First-principles data

At the PBEsol level, a Hf dopant on a vanadium site in corundum vanadium(III) oxide (doped with 12.5% hafnium) shows a density of electronic states g(E) within roughly 0.4 eV on either side of the Fermi level of 0.608 states/eV per atom, a DOS spin polarization near E_F of 42.41 %, a total spin magnetic moment of the cell of 8.158 μ_B and a highest spin moment of any atom of 1.588 μ_B.

According to PBE, SnGe (space group R-3m) has a density of electronic states g(E) within roughly 0.2 eV on either side of the Fermi level of 0.186 states/eV per atom and a mean Fermi speed of 5.053 10⁵ m/s.

According to rev-vdW-DF2, a two-dimensional (2D) nanosheet of Sn2Pt2Se3S5 (remark: doubtful) has a valence band maximum below the vacuum level of 5.89 eV.

At the LDA level, the neutral Si self-interstitial in HfTaSi2 (space group R-3m) (28-atom host supercell, chemical potentials taken from the elemental phases) (remark: doubtful: it includes the strain energy of another functional's geometry) shows an energy of formation of 1.13 eV.

At the PBE+U level, AgBiCrMoO8 (space group I-4) shows an electron effective mass m* of 1.87 m₀.

At the MACE-MPA-0 (machine-learned potential) level, CdSnGe2Te2 (space group R3m) (remark: doubtful: it includes the strain energy of another functional's geometry) shows an E_f of -0.04 eV/atom.

According to r²SCAN+D3(BJ)-ATM, the (100) facet of Li2MgZrO4 (space group I-4m2) (10.5-Å-thick slab) has an electron affinity (EA) of 1.84 eV.

According to PBEsol, a (100)-cut slab of Ga2Al3As5 (around 8 Å thick, {110} surface in the parent cubic setting, substitutional P on the outermost As sites) has a valence band maximum below the vacuum level of 5.42 eV.

According to PBE, the (110) surface of Mo2Cr (space group I4/mmm) (8.7 Å film) (remark: doubtful) has an average distance from each atom to its closest neighbor of 2.538 Å, an extent of the slab's atomic coordinates along the surface normal of 6.445 Å and a shortest interatomic distance of 2.479 Å.

According to r2SCAN, a Ge dopant on a P site in Al2NP (space group R-3m) (1/7 substitution) has a density of electronic states g(E) within roughly 0.4 eV on either side of the Fermi level of 0.177 states/eV per atom.

According to PET-OMat-S+D3(BJ) (machine-learned potential), a neutral Zr-on-Hf antisite in Hf2Zr2SnS10 (space group P-3m1) (45-atom cell, from the pure elements) has an energy of formation of 0.11 eV.

As measured, LiCl (Fm-3m) has a volume of 17.00 Å³/atom (diffraction). At the r2SCAN level, rock salt lithium chloride (space group Fm-3m) shows a volume of 16.7 Å³ per atom.

At the WC level, RhPt2 (space group P-3m1) ((0001) biaxial strain ε = +1.5% (a {111} plane of the underlying cubic structure)) shows a density of electronic states g(E) within roughly 0.4 eV on either side of the Fermi level of 1.670 states/eV per atom.

At the HSE06@PBE level, a sheet of In2SeS shows a computed widest gap in the density of states around E_F of 2.353 eV and a computed energy gap between occupied and unoccupied states of 2.353 eV.

At the LDA level, the (010) facet of PdPt5Ge3 (space group Amm2) (11.8-Å-thick slab) (remark: doubtful: it includes the strain energy of another functional's geometry) shows a specific surface energy of 1.85 J/m^2.

According to PBE, the neutral S self-interstitial in lithium sulphide (Li2S) (space group Immm) (in-plane strain: +3.6% biaxial, plane: (110), cell size: 24 atoms, μ_Li at the Li-rich limit) has an energy of formation of 5.55 eV.

Experimentally, GeO2 (rutile, P42/mnm) has an optical gap of 5.35 eV (direct-allowed transition). At the HSE06@PBE level, beta-quartz germania (space group P6222) shows a computed bandgap energy of 5.19 eV.

According to AM05, a neutral Cu-on-Mg antisite in MgCu2 (space group Fd-3m) (24-atom cell, Cu-rich) (remark: doubtful: it includes the strain energy of another functional's geometry) has an energy of formation of 0.74 eV.

Experiment gives NaTi2O4 (Pnma) a volume of 10.51 Å³/atom (diffraction). According to SevenNet-l3i5 (machine-learned potential), NaTi2O4 (space group Fd-3m) has a volume of 11.8 Å³ per atom.

At the WC level, a Si dopant on an Al site (next to 8 Al and 4 Cu) in Cu2Al5 (space group P-1) (1/25 substitution) shows a density of electronic states g(E) within roughly 0.4 eV on either side of the Fermi level of 0.325 states/eV per atom.

Measurements on FeCl2 (R-3m) find a = 3.593, c = 17.58 Å (lawrencite, 298 K, X-ray diffraction) and a density of 3.162 g/cm³ (298 K). At the rev-vdW-DF2 level, iron(II) chloride (FeCl2) (space group R-3m) shows a unit cell dimension a of 3.471 Å, a cell length c of 17.54 Å, a ρ_calc of 3.451 g/cm³, an average distance from each atom to its closest neighbor of 2.449 Å and an average interlayer spacing of 5.847 Å.

At the HSE06@PBE level, Ta substituting for Nb (3-fold site) in KLiNb2O6 (space group P1) (1 in 6) shows a computed widest gap in the density of states around E_F of 5.986 eV and a computed energy gap between occupied and unoccupied states of 5.986 eV.

At the r2SCAN level, Pd2Si (space group P-62m) shows a density of electronic states g(E) within roughly 0.4 eV on either side of the Fermi level of 0.213 states/eV per atom.

According to PBEsol, the (11-20) facet of ZrNbC2 (space group R-3m) (9.6-Å-thick slab) has a specific surface energy of 3.44 J/m^2.